First-principles data

Q: What does DFT (LDA) give for PdSi in No. 198?
A: The V/N is 13.8 Å3/atom.
Experiment gives PdSi (Pnma) a volume of 14.65 Å³/atom (diffraction).

Q: What does PET-MAD-S 1.6 (machine-learned potential) give for InPdCuAg in No. 216?
A: The V/N is 16.0 Å3/atom.